DFT results

When D022 TiAl3 is calculated with GGA-PBEsol (remark: without LO-TO splitting), the ω_max(Γ) is 349 1/cm.
Experimentally, unstrained Sb2Se3 (Pnma) has a band gap of 1.15 eV. When orthorhombic Sb2Se3 (+3% (100) biaxial strain) is calculated with HSE06@PBE, the calculated band gap is 1.44 eV.
In the lab, unstrained Cu2ZnSnSe4 (stannite, I-42m) shows a density of 5.67 g/cm³ (298 K). In the lab, unstrained Cu2ZnSnSe4 (I-42m) shows a = 5.688, c = 11.338 Å (diffraction). When Cu2ZnSnSe4 (I-42m) (+1.6% uniaxial strain along [100]) is calculated with r²SCAN, the c is 11.36 Å, the volumetric mass density is 5.610 g/cc, the mean NN distance is 2.441 Å, the minimum distance from Se to its nearest neighbors is 2.410 Å, the largest Se–ligand distance in the first coordination shell is 2.589 Å and the strain averaged over the two transverse directions is -0.604 %.
We ran PBE+U on monoclinic RuMnO4 (C2/m) and found that its maximum local spin moment is 4.500 μB.
We ran GFN1-xTB (tight binding) on GeSi3C3Sn (P3m1) (remark: without LO-TO splitting) and found that its ω_max(Γ) is 792 1/cm.
We ran GFN1-xTB (tight binding) on orthorhombic NbW3S8 (Pmm2) (+1% (010) biaxial strain) and found that its density of electronic states g(E) within roughly 0.4 eV on either side of the Fermi level is 0.316 states/eV per atom, its E(ε) − E(0) is 2.381 meV/atom and its ⟨σ∥⟩ (tension positive) is 1.991 GPa.
We ran vdW-DF2 on trigonal PbMgSSe (P3m1) (at 2 GPa) and found that its V/N is 31.4 A^3/atom.
When cubic FeNi2O4 (Fd-3m) (+0.8% (001) biaxial strain) is calculated with PET-OMAD-S (machine-learned potential), the E(ε) − E(0) is 0.398 meV/atom and the ⟨σ∥⟩ (tension positive) is 0.876 GPa.
We ran AM05 on tetragonal LiInO2 (+2.4% (001) biaxial strain) and found that its E(ε) − E(0) is 8.133 meV/atom and its ⟨σ∥⟩ (tension positive) is 4.641 GPa.
We ran HSE on a sheet of ZrTiSnSe6 and found that its calculated band gap is 0.82 eV.
In experiments on TiSeTe (CdI2 type, P-3m1), the density is 5.79 g/cm³ (X-ray diffraction). When hexagonal TiSeTe (P-6m2) is calculated with PBE+D3(BJ), the volumetric mass density is 6.050 g/cc, the mean NN distance is 2.668 Å, the cell parameter a is 3.534 Å, the c is 12.92 Å and the ⟨dNN⟩ (Ti site, 6-fold coordination) is 2.668 Å.
When Ti (Im-3m) is measured, the volume is 17.68 Å³/atom (298 K, diffraction). We ran DFT-LDA on cubic Ti (Im-3m) and found that its V/N is 16.0 A^3/atom.